First-principles data

Task: estimate the DFT-PBEsol result for TaAsO5 (P4/nmm).
Answer: modulus of rigidity (Hill average) 65.17 GPa, VRH Young's modulus 168.9 GPa, stiffness matrix element C11 291.1 GPa, stiffness matrix element C12 59.43 GPa and stiffness matrix element C13 85.76 GPa

Task: estimate the PET-OMat-S (machine-learned potential) result for Nb3Mo2Co (P4/mmm).
Answer: modulus of rigidity (Hill average) 59.14 GPa, VRH Young's modulus 161.5 GPa, stiffness matrix element C11 312.3 GPa, stiffness matrix element C12 149.9 GPa, stiffness matrix element C13 134.8 GPa and stiffness matrix element C33 331.8 GPa

Task: estimate the PET-OMAD-S (machine-learned potential) result for Pb3CdSeTe3 (Amm2).
Answer: modulus of rigidity (Hill average) 13.28 GPa, VRH Young's modulus 34.09 GPa, polycrystalline Poisson's ratio ν (Hill average) 0.283, longitudinal acoustic velocity (polycrystalline average) 2.358 km s⁻¹, aggregate shear-wave velocity VS 1.296 km s⁻¹ and θD from elastic constants 136.4 K

Q: What does Stillinger-Weber (force field) give for CdHgZn2Te4 (Cm)?
A: The modulus of rigidity (Hill average) is 18.53 GPa, the VRH Young's modulus is 49.20 GPa, the max. Γ phonon freq. (computed cell) is 266.7 cm-1, the mixing energy relative to HgZnTe2 and CdZnTe2 in the Cm structure is 0.041 meV/atom, the polycrystalline Poisson's ratio ν (Hill average) is 0.327 and the longitudinal acoustic velocity (polycrystalline average) is 3.362 km s⁻¹.

Task: estimate the PET-OMAD-S (machine-learned potential) result for MgCuP (P63mc) (remark: doubtful: it relaxed to a cell whose proportions differ from the given one's by over 8%).
Answer: modulus of rigidity (Hill average) 31.95 GPa, VRH Young's modulus 85.43 GPa, total energy with respect to the F-43m structure -55.34 meV/atom, polycrystalline Poisson's ratio ν (Hill average) 0.337, longitudinal acoustic velocity (polycrystalline average) 5.485 km s⁻¹ and aggregate shear-wave velocity VS 2.721 km s⁻¹

Q: What does MACE-MPA-0 (machine-learned potential) give for AsInO3 (Pna2_1)?
A: The modulus of rigidity (Hill average) is 42.85 GPa, the VRH Young's modulus is 109.4 GPa, the polycrystalline Poisson's ratio ν (Hill average) is 0.277, the longitudinal acoustic velocity (polycrystalline average) is 4.883 km s⁻¹, the aggregate shear-wave velocity VS is 2.712 km s⁻¹ and the θD from elastic constants is 377.2 K.

Task: estimate the PET-MAD-S 1.6 (machine-learned potential) result for Sr6AsP3 (Cm) (remark: doubtful: it relaxed to a cell whose proportions differ from the given one's by over 8%).
Answer: modulus of rigidity (Hill average) 17.50 GPa, VRH Young's modulus 44.79 GPa, max. Γ phonon freq. (computed cell) 242.3 cm-1, mixing energy relative to Sr3P2 and Sr3As2 in the P-3m1 structure 1.728 meV/atom, polycrystalline Poisson's ratio ν (Hill average) 0.280 and longitudinal acoustic velocity (polycrystalline average) 3.974 km s⁻¹

Q: What does EAM (force field) give for AgNi7 (P4/mmm)?
A: The modulus of rigidity (Hill average) is 60.08 GPa, the VRH Young's modulus is 158.1 GPa, the stiffness matrix element C11 is 253.3 GPa, the stiffness matrix element C12 is 63.26 GPa, the stiffness matrix element C13 is 118.2 GPa and the stiffness matrix element C33 is 180.4 GPa.

Q: What does DFT-PBEsol give for KNaTeCl6 (P312)?
A: The modulus of rigidity (Hill average) is 4.31 GPa, the VRH Young's modulus is 11.43 GPa, the stiffness matrix element C11 is 20.43 GPa, the stiffness matrix element C12 is 11.75 GPa, the stiffness matrix element C13 is 7.84 GPa and the stiffness matrix element C33 is 11.03 GPa.

Q: What does PET-OMat-S (machine-learned potential) give for Mn2RhGe (P4/mmm)?
A: The modulus of rigidity (Hill average) is 59.87 GPa, the VRH Young's modulus is 153.5 GPa, the stiffness matrix element C11 is 148.0 GPa, the stiffness matrix element C12 is 101.7 GPa, the stiffness matrix element C13 is 85.03 GPa and the stiffness matrix element C33 is 225.2 GPa.

Q: What does PET-OMAD-S (machine-learned potential) give for Sr6Se3TeS2 (C2/m)?
A: The modulus of rigidity (Hill average) is 27.40 GPa, the VRH Young's modulus is 67.29 GPa, the polycrystalline Poisson's ratio ν (Hill average) is 0.228, the longitudinal acoustic velocity (polycrystalline average) is 4.183 km s⁻¹, the aggregate shear-wave velocity VS is 2.483 km s⁻¹ and the θD from elastic constants is 264.3 K.

Q: What does MACE-MPA-0 (machine-learned potential) give for BeZn4S3Se2 (R3m)?
A: The modulus of rigidity (Hill average) is 29.84 GPa, the VRH Young's modulus is 77.73 GPa, the stiffness matrix element C11 is 104.7 GPa, the stiffness matrix element C12 is 50.53 GPa, the stiffness matrix element C13 is 36.38 GPa and the stiffness matrix element C33 is 135.5 GPa.

Task: estimate the DFT-PBEsol result for FrK2I2Br (Cm).
Answer: modulus of rigidity (Hill average) 5.73 GPa, VRH Young's modulus 14.77 GPa, polycrystalline Poisson's ratio ν (Hill average) 0.288, longitudinal acoustic velocity (polycrystalline average) 2.219 km s⁻¹ and aggregate shear-wave velocity VS 1.211 km s⁻¹

Q: What does PET-OMAD-S (machine-learned potential) give for La2CuAuZn4Sn2 (Amm2)?
A: The modulus of rigidity (Hill average) is 27.82 GPa, the VRH Young's modulus is 74.57 GPa, the max. Γ phonon freq. (computed cell) is 224.8 cm-1, the polycrystalline Poisson's ratio ν (Hill average) is 0.340, the longitudinal acoustic velocity (polycrystalline average) is 3.714 km s⁻¹ and the aggregate shear-wave velocity VS is 1.828 km s⁻¹.

Q: What does PET-OMAD-S (machine-learned potential) give for V2RhC (R3m)?
A: The modulus of rigidity (Hill average) is 106.5 GPa, the VRH Young's modulus is 279.2 GPa, the stiffness matrix element C11 is 407.6 GPa, the stiffness matrix element C12 is 142.4 GPa, the stiffness matrix element C13 is 169.1 GPa and the stiffness matrix element C33 is 435.2 GPa.

Task: estimate the PET-OMAD-S (machine-learned potential) result for BaSnS2 (Pm).
Answer: modulus of rigidity (Hill average) 21.10 GPa, VRH Young's modulus 53.71 GPa, polycrystalline Poisson's ratio ν (Hill average) 0.273, longitudinal acoustic velocity (polycrystalline average) 3.706 km s⁻¹, aggregate shear-wave velocity VS 2.071 km s⁻¹ and θD from elastic constants 228.8 K
When BaSnS2 (monoclinic, P21/c) is measured, the Debye temperature is 198 K (powder, calorimetric, heat capacity).